Q: What does HSEsol give for rhombohedral Nb$_2$Mo$_2$O$_{11}$ in R$\bar{3}$m (on the lattice of V2Mo2O11)?
A: The computed band gap is 3.50 eV.

Q: What does DFT (PBE) give for tetragonal SrTi$_2$SnO$_6$ in P4/mmm?
A: The electron effective mass m* is 0.60 m_e.

Q: What does MACE-MPA-0 (machine-learned potential) give for tetragonal SrNbO$_3$ in P4/mbm?
A: The atomic volume is 13.5 A^3/atom.
Experimentally, SrNbO3 (Pnma) has a volume of 13.07 Å³/atom (diffraction).

Q: What does PET-OMat-S (machine-learned potential) give for tetragonal SrHfO3 in I4/mcm (+4.5% biaxial strain in the (001) plane, other dimensions held)?
A: The elastic strain energy is 54.25 meV per atom and the average in-plane normal stress (+ tensile, − compressive) is 12.61 GPa.

Q: What does PBE+D3(BJ) give for AgSbCl4 in C2/m (+1% biaxial strain in the (100) plane)?
A: The atomic volume is 27.1 A^3/atom.

Q: What does DFT (PBEsol) give for L10 PtZn (-2.4% biaxial strain in the (001) plane) (remark: doubtful)?
A: The elastic strain energy is 10.03 meV per atom.

Q: What does DFT (PBEsol) give for rhombohedral Zr$_3$CN in R$\bar{3}$ (+1.6% uniaxial strain along [0001])?
A: The mean density of states in a window of roughly ±0.2 eV centred on E$_F$ is 0.714 states/eV per atom, the elastic strain energy is 3.249 meV per atom and the σ (uniaxial, tension positive) is 4.537 GPa.

Q: What does DFT-LDA give for rhombohedral MgCd$_4$O$_5$ in R3m?
A: The C44 is 14.34 GPa.

Q: What does rev-vdW-DF2 give for W2Ti2STe7 in Cm?
A: The computed band gap is 0.00 eV.

Task: estimate the PBE+U result for trigonal Na$_3$V$_5$O$_{14}$ in P31m.
Answer: maximum spin magnetic moment on a single atom 0.000 Bohr magnetons

Q: What does optB88-vdW give for hexagonal GaP in P6$_3$/mmc?
A: The C33 is 19.17 GPa, the C44 is 2.60 GPa and the Voigt-Reuss-Hill Poisson ratio ν$_{VRH}$ is 0.290.
Experiment gives GaP (F-43m) a Poisson's ratio of 0.31 (single crystal).

Task: estimate the PBE0@PBE result for wurtzite LiF in P6$_3$mc (-1% biaxial strain in the (11-20) plane).
Answer: computed band gap 10.67 eV
Experiment gives unstrained LiF (Fm-3m) a band gap of 13.7 eV (single crystal, direct).

Task: estimate the DFT (PBEsol) result for CSi3O8 in P3m1.
Answer: frequency of the lowest Γ-point optical mode (negative values denote imaginary frequencies) -205.9 cm-1

Q: What does DFT-LDA give for BaZrGe2 in Pmn21 (-1% uniaxial strain along [010])?
A: The atomic volume is 23.0 A^3/atom.

Q: What does MACE-MPA-0 (machine-learned potential) give for InScAl4N6 in Cm?
A: The E$_f$ is -1.19 eV/atom.

Task: estimate the MS2 result for monoclinic Al$_8$PAs$_7$ in Pm (remark: doubtful: it includes the strain energy of another functional's geometry).
Answer: E$_f$ -0.61 eV/atom